Experimentally, Ni0.5Pt0.5 (alloy, Fm-3m) has an ordered moment of 0.28 μB (for Ni, magnetic diffuse neutron scattering). At the r²SCAN level, the Ni-Pt compound NiPt in No. 166 shows a DOS within ~0.2 eV of E_F of 0.644 states/eV per atom, a ⟨v_F⟩ of 5.457 10⁵ m/s, a spin polarization ratio near the Fermi energy of -47.18 % and a largest local magnetic moment (spin contribution) of 0.946 μ_B.

According to LDA+SOC, AlB2-type yttrium diboride has a DOS within ~0.2 eV of E_F of 0.334 states/eV per atom and a ⟨v_F⟩ of 5.954 10⁵ m/s.

According to PBE+D3, SnSi3C2Ge2 in Pmm2 has a DOS within ~0.2 eV of E_F of 0.228 states/eV per atom.

At the PBE level, GeSiCSn in No. 8 (+1.5% biaxial strain parallel to (100)) shows a DOS within ~0.2 eV of E_F of 0.302 states/eV per atom, a strain energy E_s of 3.072 meV per atom and an average in-plane stress (σ_xx + σ_yy)/2 (tensile > 0) of 1.743 GPa.

According to PBEsol, Cu₂PbPAs in No. 99 has a DOS within ~0.2 eV of E_F of 0.340 states/eV per atom.

At the r²SCAN level, Si₂CGe in No. 115 (+2% biaxial strain parallel to (001), zero out-of-plane strain) shows a DOS within ~0.2 eV of E_F of 0.076 states/eV per atom, a strain energy E_s of 10.15 meV per atom and an average in-plane stress (σ_xx + σ_yy)/2 (tensile > 0) of 5.315 GPa.

According to PBEsol, hafnium zirconium titanium nitride (HfZr₂TiN₄) in No. 10 has a DOS within ~0.2 eV of E_F of 0.377 states/eV per atom.

According to PW91, iron nickel boride (FeNiB) in No. 69 has a DOS within ~0.2 eV of E_F of 0.793 states/eV per atom, a spin polarization ratio near the Fermi energy of -14.52 % and a largest local magnetic moment (spin contribution) of 1.797 μ_B.

At the PBE level, SnAl2 in Immm (at 1 GPa) shows a DOS within ~0.2 eV of E_F of 0.445 states/eV per atom and a ⟨v_F⟩ of 14.05 10⁵ m/s.

According to PBEsol, cesium lutetium manganese oxide (CsLuMn₂O₆) in No. 187 has a DOS within ~0.2 eV of E_F of 0.208 states/eV per atom, a spin polarization ratio near the Fermi energy of 29.16 % and a largest local magnetic moment (spin contribution) of 2.565 μ_B.

According to revTPSS, titanium platinum palladium silicide (Ti₂PtPdSi₄) in No. 6 (P = 10 GPa) has a DOS within ~0.2 eV of E_F of 0.387 states/eV per atom.

At the RPBE level, Cd2SSe in R-3m (remark: doubtful) shows a DOS within ~0.2 eV of E_F of 0.083 states/eV per atom.

According to r²SCAN, the Mo-Al compound MoAl₂ in No. 139 has a DOS within ~0.2 eV of E_F of 0.865 states/eV per atom and a ⟨v_F⟩ of 3.220 10⁵ m/s.

At the PBEsol level, C15 CaPd2 in Fd-3m (at 12 GPa) shows a DOS within ~0.2 eV of E_F of 0.561 states/eV per atom.

According to PBE, YGaSe2H2 in Pmm2 has a DOS within ~0.2 eV of E_F of 0.453 states/eV per atom.

At the rSCAN level, Cr2AlAs in P21 (+3% biaxial strain in the (100) plane, other dimensions held) shows a DOS within ~0.2 eV of E_F of 0.581 states/eV per atom, a spin polarization ratio near the Fermi energy of -43.09 % and a largest local magnetic moment (spin contribution) of 2.190 μ_B.